Calculated properties

## MgCa2O3 (P-3m1)
PBE0 results
volume: 12.2 Å³ per atom

## (30-31) Zn3Cu2Ba surface (P6/mmm)
r2SCAN+rVV10 results
work function: 3.04 eV

## (2-1-13) AlRu4Ge3 surface (R3)
DFT (r2SCAN) results
surface energy: 1.98 J/m²

## Ag2HgSnSe2S2 (C2)
r2SCAN+rVV10 results
density: 6.11 g/cm³
energy above competing phases: 29 meV/atom
cohesive energy: 3.04 eV/atom

## (100) TiAl2Ca3Si3O13F2 surface (Cc)
DFT (r2SCAN) results
surface energy: 0.98 J/m²

## (021) AgRbS3 surface (C2/c)
DFT (r2SCAN) results
surface energy: 0.20 J/m²

## AlNaTe2 (I4/mcm)
hybrid DFT (HSE06) results
calculated band gap: 2.02 eV

## La4Sr3O9 (Cc)
hybrid DFT (HSE06) results
calculated band gap: 5.34 eV

## PtSmAs (P63/mmc)
DFT (r2SCAN) results
remark: 4f moments left out
net magnetic moment: 0.00 μB per atom

## monoclinic GaTe
r2SCAN+rVV10 results
volume: 30.4 Å³ per atom
observed: volume = 29.94 Å³/atom (diffraction)

## AlTb2Te (Cmcm)
DFT (r2SCAN) results
density: 7.16 g/cm³
energy above competing phases: -16 meV/atom
states at Fermi level: 0.60 per eV per atom

## AgCuHgSnTe4 (I-4), interstitial O
the study of a defect (r2SCAN, against HSE06's band edges) results
defect's formation energy in mid-gap, under the growth that favours it: 1.72 eV
interstitial's formation energy in mid-gap, from its element: -0.74 eV

## Cr2MoO6 (P42/mnm)
DFT (r2SCAN) results
calculated band gap: 0.61 eV

## PaCsO3 (Pm-3m)
hybrid DFT (HSE06) results
calculated least direct gap: 4.93 eV
calculated band gap with spin-orbit coupling: 4.04 eV

## Hf2MnIr (Fm-3m)
DFT (PBEsol) results
shear modulus: 94 GPa
Young's modulus: 245 GPa

## ZnMg2K2O4 (C2/c)
DFT (r2SCAN) results
net magnetic moment: 0.00 μB per atom

## Ag9GaSe6 (P213)
DFT (r2SCAN) results
density: 7.19 g/cm³
energy above competing phases: -8 meV/atom
cohesive energy: 2.98 eV/atom

## Sn2Cd3Ag4Se9 (P1), spin polarization neglected
r2SCAN+rVV10 results
density: 5.72 g/cm³
cohesive energy: 3.06 eV/atom
states at Fermi level: 0.005 per eV per atom

## AlB2-type YB2 (P6/mmm)
DFT (r2SCAN) results
formation energy: -0.63 eV per atom

## CdHg2Te2Se (Cmc21), Al_i
a hydrogen-like model (on r2SCAN+rVV10's band mass) results
remark: a hydrogen-like estimate
defect's donor level, below the conduction-band bottom: 0.00 eV
defect's deepest level, from the nearer band edge: 0.03 eV

## HgZn3S4 (P-43m)
derived from a search for surface states (r2SCAN+rVV10) results
share of the crystal's semilocal gap that the face keeps: 94 %

## (11-23) Mg9Ge5 surface (P63/m)
DFT (r2SCAN) results
remark: on (11−23), C next to Mg, H to Ge
energy of CH4's fragments side by side in r2SCAN: -0.22 eV

## CdLu2Se4 (Fd-3m)
G₀W₀@r2SCAN (with r2SCAN's spin-orbit coupling added) results
calculated least direct gap by G0W0 with spin-orbit coupling: 1.88 eV
calculated excess of the least direct gap over the band gap by G0W0 with spin-orbit coupling: 0.00 eV

## LuTaN2 (P63/mmc), neutral N vacancy, N-rich
DFT (r2SCAN) results
formation energy: 4.62 eV